Simulation summary

A (010) slab of zirconium titanium silicide (ZrTiSi4) (#38) (7.2 Å film) was studied in PBE, where its work function equals 4.37 eV.
A (0001) slab of ScHf3 intermetallic (#194) (10.1 Å film) was studied in PW91, where its work function equals 4.20 eV.
The (110) surface of OsCoSb4 (P2/m) (11.3 Å film) was studied in PBEsol, where its work function equals 4.58 eV.
A (0001) slab of rhombohedral elemental antimony (7.4 Å film) was studied in LDA, where its work function equals 4.62 eV. Experimentally, Sb (R-3m) has a work function of 4.7 eV.
A (10-10) slab of δ′-niobium mononitride (#194) (5.1 Å film) was studied in PBE, where its work function equals 3.53 eV. As measured, NbN (phase not stated) has a work function of 3.92 eV.
Within optB86b-vdW, the (001) surface of LaGa2 (Imma) (4.2 Å film) is found to have a work function of 3.11 eV.
Within PBE, a (100) slab of Co1 Ge1 Ir1 Si1 (#4) (14.1 Å film) is found to have a work function of 4.57 eV.
Within PBEsol, Sb_Te (next to 2 Mo and 1 W) in a sheet of tungsten molybdenum telluride (WMoTe4) (1 in 24) (remark: doubtful) is found to have a work function of 4.78 eV.
A (11-20) slab of RuRh intermetallic (#166) (4.0 Å film) was studied in r2SCAN, where its work function equals 4.38 eV.
A (010) slab of Ge1 Si1 W1 (#59) (12.1 Å film) was studied in revPBE, where its work function equals 4.31 eV.
A (10-11) slab of Hf2 N2 Se1 (#164) (11.2 Å film) was studied in vdW-DF, where its work function equals 3.09 eV.
The (111) surface of fluorite-type CoSi2 (Fm-3m) (15.5 Å film) was studied in optB86b-vdW, where its work function equals 5.24 eV. When CoSi2 (Fm-3m) is measured, the work function is 4.55 eV (polycrystal).
Within PBEsol, a (110) film of elemental iron (about 14 Å thick, with Ru for the outermost Fe) is found to have a work function of 5.31 eV.
Within PBE, a (100) slab of WPt3 intermetallic (#139) (5.9 Å film) is found to have a work function of 5.25 eV.
Within PBEsol, a (11-20) slab of iron nickel selenide (FeNiSe2) (#164) (5.4 Å film) (remark: doubtful) is found to have a work function of 4.89 eV.
Within PBE, the (110) surface of Na2SeO (P4/mmm) (6.2 Å film) is found to have a work function of 4.32 eV.
The (110) surface of Ag2Cd (Immm) (9.8 Å film) was studied in PBE, where its work function equals 4.38 eV.
A (110) slab of AgPb intermetallic (#221) (15.5 Å film) was studied in r2SCAN, where its work function equals 4.06 eV.
Within PBE, the (001) surface of PdSe2 (Pa-3) (12.5 Å film) is found to have a work function of 4.93 eV. As measured, PdSe2 (puckered pentagonal layered, Pbca) has a work function of 4.88 eV (film, 20 layers, Kelvin probe force microscopy).
Within PBEsol, a (110) slab of fluorite-type lanthanum dihydride (4.0 Å film) is found to have a work function of 2.17 eV.
Within PBE, the (001) surface of MnRuP2 (P21/m) (18.0 Å film) (remark: doubtful) is found to have a work function of 5.08 eV.
Within PBE, a (110) slab of RuNiAl2 intermetallic (#123) (10.5 Å film) is found to have a work function of 4.93 eV.
Within PBE+D3(BJ), a sheet of cerium lanthanum telluride (CeLaTe6) (#38) (1 layer) is found to have a work function of 4.80 eV.
Within optB88-vdW, a sheet of 1T-tantalum(IV) selenide (2 layers) is found to have a work function of 4.85 eV. When TaSe2 (P63/mmc) is measured, the work function is 5.5 eV (film, 4 layers, in-situ ultraviolet photoemission).